| Crystal | Space group | System | Functional | Ionization potential (IP) [eV] | observed |
|---|---|---|---|---|---|
| AlGa2As3 | Imm2 | (010) surface, 12.2 Å slab | PBE0@PBE | 5.83 | - |
| beta-silicon nitride | - | (0001) surface, 7.3 Å slab | DFT (LDA) | 5.95 | - |
| potassium iodide | - | (001) film, thickness ~10 Å, Rb replacing the outermost K atoms | PBE+D3(BJ) | 5.39 | - |
| ScSbTe3 | P2/m | sheet, 1 layer | DFT (LDA) | 5.44 | - |
| rhombohedral Bi2Se3 | R-3m | sheet, 3 layers | PBE+D3(BJ) | 5.47 | - |
| alpha-germanium selenide | - | sheet, thickness of 2 layers | rev-vdW-DF2 | 4.70 | GeSe (orthorhombic (GeS-type, Pnma)): ionisation energy = 5.47 eV (photoemission) |
| arsenic(III) oxide | Fdd2 | sheet, thickness of 2 layers | PBE+D2 | 6.08 | - |
| ZnMg2O3 | Immm | (001) surface, 4.5 Å slab | DFT-PBE | 3.90 | - |
| 2H-SiGe | - | (10-10) surface, 10.2 Å layer with hydrogen surface passivation | DFT (r2SCAN) | 4.52 | - |
| AuCsBr3 perovskite | I4/mmm | (100) surface, 15.9 Å slab | HSE06@PBE | 6.75 | - |
| HgCdTe2 | R3m | (11-20) surface, 7.1 Å slab | DFT (LDA) | 5.13 | - |
| CSi3 | P3m1 | (11-20) surface, 6.7 Å slab | DFT (LDA) | 4.89 | - |